Calculated properties

- BeTe (F-43m): PET-OMat-S (machine-learned potential) mean atomic volume 22.7 Å3/atom
- K2TaSbO6 (Fm-3m): AM05 mean atomic volume 12.8 Å3/atom
- Ti2NiCN2 (P3m1): MACE-MPA-0 (machine-learned potential) (remark: without LO-TO splitting) highest phonon wavenumber at q = 0 (without LO–TO splitting) 509 cm-1
- W2Ti2Si3Ge (Pmm2), under biaxial strain of -2% in the (010) plane: DFT (PBEsol) mean atomic volume 14.2 Å3/atom
- KLaHf2O6 (Amm2), under 8 GPa pressure, initially orthorhombic Amm2: DFT (PBE) calculated lowest direct band-gap energy E_dir 3.754 eV
- CuGaTi2Se6 (P4/mmm): PBEsol+U calculated band gap 0.00 eV
- Ga2AlAs3 (P3m1): DFT (PBE) ρ_calc 4.569 g/cm³, average nearest-neighbor distance ⟨dNN⟩ 2.485 Å, a-axis lattice constant 4.063 Å, c lattice constant 9.947 Å, average nearest-neighbor distance at the 4-coordinate As site 2.487 Å
- Ti (P6/mmm): DFT (PBEsol) (remark: without LO-TO splitting) highest phonon wavenumber at q = 0 (without LO–TO splitting) 224 cm-1
- Sn2SSe (R-3m): DFT (PBEsol) polycrystalline shear modulus in the Voigt-Reuss-Hill approximation 31.02 GPa, modulus of elasticity (Hill average) 78.94 GPa, elastic stiffness coefficient c11 97.80 GPa, elastic stiffness coefficient c12 29.77 GPa, elastic stiffness coefficient c13 46.24 GPa, elastic stiffness coefficient c33 80.06 GPa
- Cu4SbAs (P4mm), under uniaxial strain of +2% in the [100] direction: AM05 electronic DOS in a window of about ±0.2 eV centered on the Fermi energy 0.307 states/eV per atom
- InGaSb2 (C222): DFT (r2SCAN) mean atomic volume 25.6 Å3/atom
- Ga2AlSb3 (I-4m2): DFT (PBEsol) calculated lowest direct band-gap energy E_dir 0.373 eV
- TiSi3O8 (P3m1): DFT-LDA (remark: doubtful) effective mass of electrons 4.40 mₑ
- Hf2ZrCr2N5 (R3m): MACE-MPA-0 (machine-learned potential) bulk elastic modulus 227 GPa
- 14H-SiC (P3m1), under biaxial strain of +1% in the (10-10) plane: DFT (r2SCAN) c lattice constant 35.59 Å, ρ_calc 3.170 g/cm³, average nearest-neighbor distance ⟨dNN⟩ 1.888 Å, shortest center-to-vertex distance in the C coordination polyhedron 1.887 Å, largest C–ligand distance in the first coordination shell 1.910 Å, strain along the (10-10) plane normal -0.295 % [measured: unstrained SiC (P3m1): a = 3.08, c = 35.277 Å (diffraction); unstrained SiC (α, P63mc): density 3.17 g/cm³ (ceramic, sintered with B and Al additions, about 99% dense)]
- Ag6SnSb (Pmm2), +3% biaxial strain in the (001) plane, other dimensions held: DFT (PBE) electronic DOS in a window of about ±0.2 eV centered on the Fermi energy 0.272 states/eV per atom, half-trace of the in-plane stress tensor (compression negative) 4.202 GPa